When InCs2PBr6 [#123] is calculated with GGA-PBEsol, the volume is 32.8 Å³ per atom. We ran GGA-PBE on calcite-type indium orthoborate ((0001) biaxial strain, ε = -1%) and found that its volume is 10.9 Å³ per atom. Experimentally, unstrained InBO3 (R-3c) has a volume of 10.36 Å³/atom (296 K, diffraction). We ran GGA-PBE on MoTiN2 [#187] (-2.4% [1-100] uniaxial strain) and found that its volume is 9.7 Å³ per atom. We ran MACE-MPA-0 (machine-learned potential) on KSr2AsF2 [P-6m2] (at 2 GPa) and found that its volume is 23.9 Å³ per atom. When B2 nickel monoaluminide (+2.4% [001] uniaxial strain) is calculated with MACE-MPA-0 (machine-learned potential), the volume is 12.0 Å³ per atom. In experiments on unstrained NiAl (Pm-3m), the volume is 11.96 Å³/atom (diffraction). When GeZr2O6 [#21] is calculated with MACE-MPA-0 (machine-learned potential), the volume is 23.1 Å³ per atom. We ran PET-OMat-S (machine-learned potential) on TiTaN2 [#44] ((010) biaxial strain, ε = +2%) and found that its volume is 10.7 Å³ per atom. We ran GGA-PBEsol on CuP2 [P21/c] and found that its volume is 15.6 Å³ per atom. Experimentally, CuP2 (P21/c) has a volume of 16.14 Å³/atom (diffraction). We ran MS2 on GaAl2InPAs3 [#6] ((001) biaxial strain, ε = +1.5%) and found that its volume is 24.0 Å³ per atom. We ran GGA-PBE on Sn2STe [Pm] (-0.75% biaxial strain in the (010) plane) and found that its volume is 31.4 Å³ per atom. When Fe3Ni2Rh [#156] is calculated with PET-OMat-S (machine-learned potential), the volume is 12.0 Å³ per atom. When TiWCo4 [F-43m] (-1% uniaxial strain along [110]) is calculated with GGA-PBE, the volume is 12.0 Å³ per atom. We ran optB88-vdW on Nb2HfCN2 [#156] and found that its volume is 11.3 Å³ per atom. When GaPO4 (gallium orthophosphate) [#82] is calculated with r²SCAN, the volume is 15.0 Å³ per atom. Experimentally, GaPO4 (P3121) has a volume of 12.60 Å³/atom (173 K, diffraction). When PbSnGe2 [#160] (+0.5% [0001] uniaxial strain) is calculated with GGA-PBE, the volume is 31.6 Å³ per atom. We ran PET-OMat-S (machine-learned potential) on Ni3Pd2RuFe2 [#25] and found that its volume is 12.7 Å³ per atom.